Compound & Space group & System & Method & Result & measured \\
\hline
vanadium dioxide(B) & C2/m & (001) biaxial strain, ε = +1.6% & GGA-PBE & a 12.19 Å; unit-cell parameter b 3.773 Å; unit-cell parameter c 6.350 Å; crystal density 3.953 g/cm3; average nearest-neighbor distance 1.823 Å; shortest bond length from O to its first coordination sphere 1.711 Å & VO2 (C2/m): a = 12.093, b = 3.702, c = 6.433 Å (on the paper's own axes); unstrained VO2 (VO2(B), C2/m): density 4.05 g/cm³ \\
CdCl2-type NiCl2 & R-3m & - & rev-vdW-DF2 & a 3.449 Å; unit-cell parameter c 16.96 Å; crystal density 3.694 g/cm3; average nearest-neighbor distance 2.384 Å & a = 3.478, c = 17.41 Å, density 3.55 g/cm³ (hexagonal, 298 K) \\
alpha-cobalt & - & (0001) biaxial strain, ε = -4.5% & GGA-PBE & a 2.376 Å; unit-cell parameter c 4.138 Å; crystal density 9.674 g/cm3; average nearest-neighbor distance 2.376 Å; shortest bond length from Co to its first coordination sphere 2.376 Å; longest Co bond length in the first coordination shell 2.482 Å & unstrained Co (hcp, P63/mmc): a = 2.507, c = 4.069 Å (298 K); unstrained Co (hexagonal, P63/mmc): density 8.9 g/cm³ (298 K) \\
ordered Mg$_{1.5}$Zn$_{1.5}$Al$_{2}$N$_{4}$ & C2 & under uniaxial strain of +3% in the [010] direction & r²SCAN & a 10.62 Å; unit-cell parameter b 6.984 Å; unit-cell parameter c 5.437 Å; crystal density 4.028 g/cm3; average nearest-neighbor distance 1.952 Å; shortest bond length from Mg to its first coordination sphere 2.095 Å & - \\